Compound; Space group; Case; Functional; Remark; Result; expt.
BaBi2O4; R-3m; 2D sheet, 1 layer thick; r2SCAN+rVV10; -; hole eff. mass (directional harmonic avg.) 0.856 m_0; -
Cd5ZnSTe5; P3m1; -; r2SCAN0; -; "calculated maximum gap around the Fermi energy 2.056 eV; calculated highest occupied to lowest unoccupied eigenvalue gap 2.056 eV"; -
MgAg2TiS4; I-4; As substituting for S, 1 in 16; TASK; -; "total magnetic moment per cell 1 Bohr magnetons; largest single-site spin moment (m_max) 0.287 Bohr magnetons"; -
BiSb3S6; P21/m; Ge substituting for Sb (site 1 of 3), 1 in 12; DFT (r2SCAN); -; ΔE_sub 0.77 eV; -
YRhZn; -; thin film exposing the (10-10) face, ~12 Å thick, indexed on the ordered crystal's axes, outermost Rh replaced by Ir; HISS+SOC; -; electronic DOS in a window of about ±0.2 eV centered on the Fermi energy 0.279 states/eV per atom; -
orthorhombic MoO3; -; Pd-on-Mo substitution, with 25% palladium; PBEsol+DMFT; -; "max. long-lived d moment (PM state) 0.118 Bohr magnetons; largest equal-time local magnetic moment of any d shell 1.278 Bohr magnetons"; -
Pb5Sn2Se6Te; P1; neutral Pb monovacancy (site 1 of 5), supercell size: 28 atoms, reference: pure elements; DFT (PBEsol); -; formation energy 1.54 eV; -
Nb2O5; Pbam; -; BLYP; -; volume 18.1 Å3/atom; Nb2O5 (C2/c): volume 11.91 Å³/atom (diffraction)
Tl2SeBr6; I4/m; (101) surface, 17.7 Å film; DFT (PBEsol); -; electron affinity χ 4.79 eV; -
TiSn3S6Te2; P3m1; P substituting for S (site 3 of 6), 1 in 24; rVV10; -; electronic DOS in a window of about ±0.4 eV centered on the Fermi energy 0.294 states/eV per atom; -
TiAgF6; P-1; -; hybrid DFT (HSE06); doubtful; calculated maximum gap around the Fermi energy 2.537 eV; -
YInSe2(11-20) surface; R3m; 8.1 Å thick film; hybrid DFT (HSE06); -; surface energy per unit area 0.49 J/m²; -
Cs2Bi2O5; P1; N substituting for O (site 5 of 5), 5% N; DD-r2SCANH; doubtful; "calculated maximum gap around the Fermi energy 1.913 eV; calculated highest occupied to lowest unoccupied eigenvalue gap 1.913 eV; total magnetic moment per cell 1 Bohr magnetons"; -
RuB; P-6m2; Sb-on-Ru substitution, on 1 of 18 sublattice sites; SG4; -; electronic DOS in a window of about ±0.4 eV centered on the Fermi energy 0.299 states/eV per atom; -
La2Pd3Zn6; P31m; neutral interstitial Zn, supercell size: 33 atoms, reference: pure elements; hybrid DFT (HSE06); doubtful: it includes the strain energy of another functional's geometry; formation energy 0.88 eV; -
CaSb3; C2/m; neutral Sb vacancy (5-fold site), 32-atom cell, Sb-rich; DFT (PBEsol); -; formation energy 0.88 eV; -